Computed values

| Compound | Space group | Case | lab value | Theory | Remark | Result |
|---|---|---|---|---|---|---|
| SrY2Ag2Al7 | R-3m | Cd_Al (7-fold site), 1/28 substitution | - | HSEsol | - | average DOS within approximately ±0.4 eV of the Fermi level 0.338 states/eV per atom |
| (001)-oriented Sc2W2C3 surface | C2/m | 10.3 Å slab | - | DFT (LDA) | doubtful: it includes the strain energy of another functional's geometry | E_surf 2.5 J/m2 |
| Zr3Ta5C8 | Cm | neutral Ta vacancy (site 2 of 5), 48-atom cell | - | DFT (r2SCAN) | - | average DOS within approximately ±0.4 eV of the Fermi level 0.235 states/eV per atom |
| (110)-oriented TiIrZnGa surface | F-43m | 6.5 Å slab | - | PBEsol+DMFT | - | maximum dynamically screened moment of a d shell in the paramagnetic state 0.278 μB; largest instantaneous d-shell moment m_inst 1.654 μB; quasiparticle mass enhancement factor m*/mb 1.148 |
| VCo4Al5 | P4/mmm | (101) surface, 5.5 Å film | - | DFT (PBEsol) | - | work function 4.2 eV |
| Zr2Ni12Si7 | P-3 | Ge_Si (6-fold site), 1/14 substitution | - | DFT (PBEsol) | - | energy of substitution 0.4 eV |
| Al3In2As2Sb3 | Cm | - | - | DFT (r2SCAN) | - | calculated density 4.738 g/cm^3; average nearest-neighbor distance ⟨dNN⟩ 2.561 Å; unit cell dimension a 14.35 Å; cell length b 4.356 Å; lattice parameter c 10.62 Å; angle between the a and c axes of the conventional cell 119.3 ° |
| LaAuS2 | Pmma | - | - | HISS | - | electron effective mass m* 0.43 m0 |
| SrPtIn | - | thin (001)-oriented layer, around 14 Å in thickness, indices relative to the ordered structure's axes | - | DFT (PBEsol) | - | unit cell dimension a 6.976 Å; cell length b 6.976 Å; average nearest-neighbor distance ⟨dNN⟩ 2.759 Å; thickness d from the bottommost to the topmost atom 12.73 Å |
| NdOs4P12 | Im-3 | - | - | r2SCAN+SOC | - | average DOS within approximately ±0.4 eV of the Fermi level 0.420 states/eV per atom; maximum site-projected spin moment 2.800 μB; highest atom-resolved orbital moment mL in absolute value 0.587 μB |
| (110)-oriented CaPtP surface | P213 | 8.7 Å slab | - | DFT (PBEsol) | - | work function 2.8 eV |
| L12 Fe3Ga | Pm-3m | - | Fe3Ga (Fm-3m): ordered moment = 1.7 μB (for Fe) | DFT (r2SCAN) | - | average DOS within approximately ±0.4 eV of the Fermi level 0.452 states/eV per atom; near-EF spin polarization -44.23 %; maximum site-projected spin moment 2.586 μB |